Simulation summary

1. Cs2NaLaP2 (Ibam), start: r²SCAN: GW (G0W0@r²SCAN) computed band gap 2.28 eV
2. Sc₂HfZr₂Pt₅ (Cmcm): r2SCAN net magnetic moment 0.00 μB per atom
3. MgAl₂H₈ (P-3m1): r²SCAN+rVV10 density 1.07 g/cm³, energy above competing phases 56 meV/atom, cohesive energy 2.62 eV/atom [experiment: density 1.1 g/cm³]
4. GdRu₃C (Pm-3m): r2SCAN largest atomic moment 7.02 μB, magnetisation 1.14 T, size of the spin polarisation at Fermi level 6 %, lead of parallel spins over the best other order 1 meV per magnetic atom
5. MgSc₂S₄ (Fd-3m): r2SCAN volume 21.6 Å³ per atom [experiment: volume 21.43 Å³/atom (diffraction)]
6. TiFeCo₂ (Pm-3m): r2SCAN net magnetic moment 1.43 μB per atom
7. CaMnO₂(OH)₂ (C2/c): PBE net magnetic moment 0.00 μB per atom
8. La₂Pt₃Pb₂Bi₂ (P3m1): r²SCAN+rVV10 net magnetic moment 0.00 μB per atom
9. V₇As (Im-3m): PBEsol density 6.96 g/cm³, states at Fermi level 0.85 per eV per atom
10. CaRh₆As₄ (P-6m2): r2SCAN density 9.31 g/cm³, energy above competing phases -12 meV/atom, cohesive energy 4.91 eV/atom, states at Fermi level 0.47 per eV per atom
11. V₂O₃F (Imma): r²SCAN+U density 4.45 g/cm³, energy above competing phases -2 meV/atom [experiment: V2O3F (rutile, P42/mnm): density 4.57 g/cm³ (X-ray density, X-ray cell)]
12. LaRh₄Be₄ (P4₂/n): r2SCAN formation energy -0.54 eV per atom
13. LiIrO₃ (C2/c): r2SCAN largest atomic moment 0.76 μB, magnetisation 0.00 T, lead of parallel spins over the best other order -9.4 meV per magnetic atom
14. mullite-type Bi₂Al₄O₉: HSE06 formation energy -2.50 eV per atom
15. Tl3Hg3ScO3 (C2/m): r²SCAN+rVV10 net magnetic moment 0.00 μB per atom
16. PbCdBr4 (R-3m): HSE06+D3 formation energy -0.94 eV per atom
17. KCr₃S₅ (C2/m): PBE density 3.44 g/cm³, energy above competing phases -9 meV/atom, cohesive energy 4.04 eV/atom
18. MnRhGe (P-62m): r2SCAN volume 14.8 Å³ per atom [experiment: MnRhGe (Ima2): volume 14.71 Å³/atom (diffraction)]
19. CoHfN (P4/nmm): r2SCAN volume 11.7 Å³ per atom
20. PuMn2Ge2 (I4/mmm): r2SCAN computed band gap 0.00 eV
21. NaMgVO4 (R-3): r²SCAN+rVV10 volume 13.6 Å³ per atom
22. LaPd5As3 (Cmcm): r2SCAN formation energy -0.68 eV per atom
23. Mg₂Ti₃F₁₅ (P2/m): r2SCAN density 2.64 g/cm³, energy above competing phases 46 meV/atom, cohesive energy 5.23 eV/atom, states at Fermi level 0.14 per eV per atom
24. LiYF₄ (I4₁/a): PBE0 computed band gap 11.06 eV [experiment: optical gap 10.7 eV (single crystal, reflection spectra)]